Simulation summary

Crystal	Symmetry	System	Theory	Remark	Result	experiment
La2Pd3AuSb4	P-4m2, tetragonal	point defect Au_La^{0}, 30-atom cell, chemical potentials of the pure elements	PET-OMAD-S (machine-learned potential)	doubtful: it relaxed to a cell whose proportions differ from the given one's by over 8%	defect formation energy 4.12 eV	-
Pd2Pt3Te	C2/m, monoclinic	-	vdW-DF3-opt2	doubtful: the cell and its end members may not have kept one structure	alloy formation enthalpy from the C2/m parent compounds Pd5Te and Pt5Te -33.15 meV per atom	-
CuGa2AsSe2	I-4m2, tetragonal	point defect Cl_Se, 1 in every 10 substituted	MACE-MPA-0 (machine-learned potential)	-	substitution energy E_sub 0.00 eV	-
Sc5As4Se	Immm, orthorhombic	point defect O_i^{0}, 30-atom host supercell	vdW-DF3-opt1	-	near-Fermi-level density of states (DOS, window half-width ≈ 0.4 eV) 0.170 states/eV per atom	-
Ca2Pt4Zn3Ga	P-4m2	neutral Pt vacancy (site 2 of 3), 30-atom cell, from the pure elements	r²SCAN	-	defect formation energy 1.67 eV	-
Ag7In6	R-3m, rhombohedral	-	GGA-PBEsol	doubtful	near-Fermi-level density of states (DOS, window half-width ≈ 0.4 eV) 0.333 states/eV per atom	-
BaMg2Sn2	P4/nmm	(100) surface, 4.9 Å film	HSE	doubtful	near-Fermi-level density of states (DOS, window half-width ≈ 0.2 eV) 0.352 states/eV per atom	-
KMnVF6 (11-20)	P312, trigonal	8.2 Å thick layer	HISS	-	EA 3.01 eV	-
DyOCl	P4/nmm, tetragonal	-	mTASK	-	highest spin magnetic moment among all atomic sites 4.717 μ_B	ordered moment = 10.1 μB (tetragonal PbFCl-type, for Dy, 3.5 K, powder neutron diffraction)
Sr3PtIn3Sn2	P31m, trigonal	point defect V_Sn^{0}, 27-atom cell, chemical potentials of the pure elements	PET-OMat-S (machine-learned potential)	-	defect formation energy 0.94 eV	-
LaRhAsO	P4/nmm, tetragonal	point defect Si_As, 1 in every 8 substituted	r²SCAN	-	substitution energy E_sub -0.15 eV	-
HfPdSi	P-62m, hexagonal	-	GGA-PBEsol	-	lowest optical-branch frequency at the BZ center (negative for an imaginary mode) 95.73 cm⁻¹	-
GaAlAsSb	P1, triclinic	point defect As_Al^{0} (site 1 of 3), 36-atom host supercell	HSE	-	calculated largest gap near E_F 0.562 eV; calculated HOMO-LUMO gap 0.562 eV	-
AlB2-type MgB2	-	-	r²SCAN	-	near-Fermi-level density of states (DOS, window half-width ≈ 0.2 eV) 0.218 states/eV per atom; Fermi-surface average of v_F 8.712 10⁵ m/s	-
Rh7Al	Fm-3m, cubic	point defect Pd_Rh (next to 2 Al and 10 Rh), 1 in every 28 substituted	HSE	-	near-Fermi-level density of states (DOS, window half-width ≈ 0.4 eV) 0.622 states/eV per atom	-
Ga5PAs3Sb	Cm, monoclinic	point defect Sn_Sb, 1 in every 5 substituted	SG4	doubtful: it includes the strain energy of another functional's geometry	substitution energy E_sub 0.62 eV	-
SrCuGe (11-20)	P-6m2, hexagonal	10.4 Å thick layer	HSE	-	near-Fermi-level density of states (DOS, window half-width ≈ 0.2 eV) 0.525 states/eV per atom	-
Ga4Al2P3As3	Pm	-	GW (G0W0@r2SCAN)	-	calculated largest gap near E_F 1.855 eV; calculated HOMO-LUMO gap 1.855 eV	-
Ti2C	I41/amd, tetragonal	point defect N_C, 1 in every 8 substituted	r²SCAN	-	lattice parameter a 6.083 Å; unit cell dimension c 8.591 Å; average nearest-neighbor distance at the 6-coordinate dopant site 2.080 Å; ΔV/V (per-atom volumes) -0.721 %	-
D022 TaPd3	I4/mmm	Nb substituting for Ta, 1 in 9	r2SCAN+rVV10	-	substitution energy E_sub 0.18 eV	-
PtNi3Si5	P3m1, trigonal	point defect Co_Ni (next to 1 Pt and 7 Si), 1 in every 12 substituted	GGA-PBEsol	-	near-Fermi-level density of states (DOS, window half-width ≈ 0.4 eV) 0.298 states/eV per atom	-
Ti3Nb3Ge2Si	P31m, trigonal	point defect Nb_Ti^{0}, 27-atom host supercell	MS-B86bl	-	near-Fermi-level density of states (DOS, window half-width ≈ 0.4 eV) 0.793 states/eV per atom	-
Ti6BP2	P-62m	(10-10) surface, 16.9 Å film	GGA-PBEsol	-	γ_surf 2.52 J m⁻²	-
Ca2RhPt3Si4	P-4m2, tetragonal	point defect Ca_Pt^{0} (4-fold site), 40-atom cell, chemical potentials of the pure elements	r2SCAN+SOC	doubtful: it includes the strain energy of another functional's geometry	defect formation energy 3.52 eV	-